Simulation summary

r²SCAN predicts that tetragonal Pa₃Si in I4/mmm has a shear modulus of 68 GPa and a Young's modulus of 170 GPa.
r2SCAN+U gives the (1 0 0) monoclinic MgFe₅O₉ surface in P2₁/c (on: anion) an adsorption energy of H on an anion of -2.37 eV.
r2SCAN+rVV10 gives trigonal Ti₇S₁₃ in P321 a formation energy of -1.48 eV/atom.
r2SCAN+rVV10 gives monoclinic PbHf₂SnSe₂S₄ in P2₁/c a density of 6.58 g/cm³, an energy above competing phases of 25 meV/atom and a cohesive energy of 5.05 eV/atom.
r²SCAN predicts that tetragonal silver tetrachloropalladate (Ag₂PdCl₄) in P4/ncc has a volume of 23.5 Å³/atom. Measurements on Ag2PdCl4 (Cmce) find a volume of 23.43 Å³/atom (diffraction).
r2SCAN+rVV10 gives the (1 1 1̄) monoclinic ordered AgGaTe₁.₅Se₀.₅ surface in C2 a surface energy of 0.41 J/m2.
r2SCAN+rVV10 gives orthorhombic NaTa₆Ni₃₀Cu₆Te₆ in Cmmm a formation energy of -0.24 eV/atom.
r2SCAN+rVV10 gives Hg4Zn3BeSe8 in P2221 a binding energy of a hydrogen-like donor of 4.1 meV, an orbital radius of a hydrogen-like donor of 112.5 Å and a static permittivity that screens a point charge of 15.6.